At the DFT (r2SCAN) level, RbFeSiO4 (space group P31c) (start: r²SCAN) shows a band gap of the r2SCAN run from which G0W0 starts of 2.76 eV. At the r2SCAN+rVV10 level, the (012) surface of CoBr2 (space group Pna21) (remark: perhaps lowered by a distortion) shows a surface energy of 0.39 J/m². At the DFT (r2SCAN) level, Y3Ni2Al3O12 (space group R-3) shows a bulk modulus of 177 GPa. At the DFT (r2SCAN) level, Li2Fe3ScTe6 (space group P-31m) shows a shear modulus of 22 GPa and a Young's modulus of 58 GPa. At the DFT (r2SCAN) level, the (101) surface of Ti6CrFe5N2 (space group Imma) shows a surface energy of 2.33 J/m². At the r2SCANh level, rhombohedral Ba₅TeS₄ (space group R3̄m) shows a theoretical band gap of 2.32 eV. According to HSEsol, monoclinic Na₄Li₈Sn₃Te₁₂ (space group C2) has a volume of 30.9 Å³ per atom. At the derived from DFT (r2SCAN) level, orthorhombic TiGeNOF₉ (space group P2₁2₁2₁) (start: r²SCAN) shows a band gap of the r2SCAN run from which G0W0 starts of 3.56 eV. According to r2SCAN+rVV10, InNbRuS5 (space group P1) has a density of 4.64 g/cm³, an energy above competing phases of 117 meV/atom and a cohesive energy of 4.77 eV/atom. According to DFT (r2SCAN), tetragonal Ni₂Pt₃ (space group I4/mmm) has a magnetic moment of 0.60 μB per atom. At the hybrid DFT (HSE06) level, monoclinic NaTcO(AsO₄) (space group C2/c) shows a theoretical least direct gap of 2.63 eV. At the r2SCAN+rVV10 level, Cu2RuS3 (space group Pc) shows a volume of 14.6 Å³ per atom. According to DFT (r2SCAN), orthorhombic Pt₅Cd₄In₈ (space group Amm2) has a formation energy of -0.46 eV per atom. According to DFT (r2SCAN), rhombohedral Zr₃O (space group R3̄) has a shear modulus of 64 GPa and a Young's modulus of 168 GPa. At the r2SCAN+U level, tetragonal Ru₂VO₆ (space group P4̄2₁m) (remark: the magnetic order is undecided) shows a largest atomic moment of 0.89 μB, a magnetisation of 0.13 T and a size of the spin polarisation at Fermi level of 39 %. At the the RPA on two polymorphs level, trigonal magnesium orthosilicate (space group P3̄m1) shows a correction by the RPA to the energy above the start of 0.0 meV per atom and an energy above the start by the RPA of 0.0 meV per atom. At the DFT (r2SCAN) level, monoclinic Co₃GaGe₃ (space group C2) shows a largest atomic moment of 0.56 μB, a magnetisation of 0.00 T and a size of the spin polarisation at Fermi level of 14 %. According to r2SCAN+rVV10, monoclinic Cd₃Pt(OH)₆F₂ (space group C2/m) has a volume of 12.4 Å³ per atom. Measurements on Fe3O4 (Fd-3m) find a volume of 10.56 Å³/atom (diffraction). At the r2SCAN+U level, monoclinic ferrosoferric oxide (space group P2₁/m) shows a volume of 10.9 Å³ per atom. According to r2SCAN+rVV10, Er2TiS5 (space group Pbam) has a formation energy of -2.03 eV per atom. According to hybrid DFT (HSE06), orthorhombic silicon disulfide (space group Ibam) has a theoretical least direct gap of 4.36 eV. At the DFT (r2SCAN) level, monoclinic Sc₂TiO₅ (space group Cm) shows a volume of 12.8 Å³ per atom. According to r2SCAN+rVV10, monoclinic CoAu₂Te₅ (space group P2₁/m) has a density of 9.16 g/cm³, an energy above competing phases of 54 meV/atom, a cohesive energy of 3.21 eV/atom and a states at Fermi level of 0.38 per eV per atom. According to DFT (r2SCAN), tetragonal V₅Mn₄C₂ (space group I4/mmm) has a largest atomic moment of 2.61 μB, a magnetisation of 0.37 T and a size of the spin polarisation at Fermi level of 37 %.